Computed values

- Tl2TiO3 [P21/m], (110) surface: r2SCAN meta-GGA surface energy 0.2 J/m2
- CaScHf2N4 [R-3m], (0001) surface: r2SCAN meta-GGA work function 3.4 eV
- rubidium gallium sulfide RbGaS2 [C2/c]: r2SCAN+rVV10 volume 26 Å³/atom; vs experimental value: volume 26.01 Å³/atom (293 K, diffraction)
- zinc gallium aluminum sulfide Zn4GaAl5S12 [P1]: derived from HSE06, and from the study of self-trapping (r2SCAN, with the carrier's self-interaction removed), with any spin-orbit correction calculated band gap, with any spin-orbit shift, less the depth of the self-trapped hole's level 1.74 eV
- Ga9Ge2BiAs6(010) surface [Imm2]: r2SCAN meta-GGA adsorption energy of H by r2SCAN -0.32 eV, adsorption energy of OH by r2SCAN -0.28 eV, adsorption energy of H less that of OH by r2SCAN -0.04 eV
- NaY3CuAu3Si4(10-11) surface [P63/mmc]: DFT (PBEsol) surface energy 1.1 J/m2
- Ta2OsAl3 intermetallic [P63/mmc]: r2SCAN meta-GGA shear modulus 116 GPa, Young's modulus 292 GPa
- Ti4Si6SeS [Amm2]: r2SCAN meta-GGA volume 15 Å³/atom
- barium lutetium gallium selenide Ba2LuGaSe5 [Cmc21]: HSE06 hybrid DFT calculated least direct gap 2.01 eV, calculated band gap with spin-orbit coupling 1.86 eV, density 5.74 g/cm³, energy above competing phases 8 meV/atom
- BaLuYSn2Se(111) surface [Amm2]: r2SCAN+rVV10 surface energy 0.7 J/m2
- thallium hafnium zirconium nitride TlHf4Zr2N7 [R-3m]: r2SCAN meta-GGA net magnetic moment 0.0 μB/atom
- Li4SrSi2S2 [P-3m1]: r2SCAN meta-GGA volume 19 Å³/atom
- ScMg4Rh4Ga intermetallic [R-3m]: r2SCAN meta-GGA formation energy -0.6 eV/atom
- tantalum molybdenum sulfide TaMoS [P4/nmm]: r2SCAN meta-GGA volume 18 Å³/atom
- Ba3Pd8Hg intermetallic [R3m], (10-14) surface plane: r2SCAN meta-GGA surface energy 1.0 J/m2
- zinc beryllium telluride Zn2Be3Te5 [P21], (10-3) surface plane: r2SCAN meta-GGA surface energy 0.3 J/m2
- CsRbBa3Mo3Re2O20 [C2]: r2SCAN meta-GGA net magnetic moment 0.0 μB/atom
- (H3O)HgF3 [R-3]: r2SCAN+rVV10 bulk modulus 43 GPa
- NbO2 [P21/c]: G0W0@r2SCAN (with r2SCAN's spin-orbit coupling added) calculated least direct gap by G0W0 with spin-orbit coupling 1.24 eV, calculated excess of the least direct gap over the band gap by G0W0 with spin-orbit coupling 0.34 eV
- LuTa3Re3Os intermetallic [R-3m], (11-20) surface plane: r2SCAN meta-GGA surface energy 2.9 J/m2
- cesium magnesium phosphide CsMg4P3 [P4/mmm]: r2SCAN meta-GGA density 2.65 g/cm³, energy above competing phases -4 meV/atom
- strontium calcium vanadium oxide Sr3Ca2V3O13 [P21/m]: r2SCAN+U density 3.79 g/cm³, energy above competing phases 29 meV/atom
- Sc4N3Br [P63/mmc]: r2SCAN+rVV10 net magnetic moment 0.0 μB/atom
- titanium gallium carbide Ti6GaC [R-3]: r2SCAN meta-GGA volume 16 Å³/atom
- InSbO2F4(010) surface [P2/c]: HSE06, as a correction to r2SCAN+rVV10 (remark: from the mean of two faces 2.2 eV apart) ionisation energy by HSE06 9.16 eV, electron affinity by HSE06 at the most stable face 5.83 eV
- Ag4PbMg13In2Te20 [P1], (22-1) surface: r2SCAN+rVV10 (remark: may be polar) surface energy 0.5 J/m2
- scandium tin nitride Sc10Sn6N [P-31m]: r2SCAN meta-GGA formation energy -0.9 eV/atom
- Li2Sr4(O2)5 [P21/c], (10-1) surface: r2SCAN meta-GGA surface energy 0.6 J/m2
- yttrium ruthenium boride YRu2B2 [Fddd], (111) surface plane: r2SCAN meta-GGA surface energy 2.0 J/m2
- Pb2TiO2F4(010) surface [Aea2]: r2SCAN meta-GGA surface energy 0.4 J/m2
- CoNi4Be5 intermetallic [R-3m]: r2SCAN meta-GGA formation energy -0.4 eV/atom
- Li3Zn2Be2Al3S10 [I-42d]: r2SCAN meta-GGA net magnetic moment 0.0 μB/atom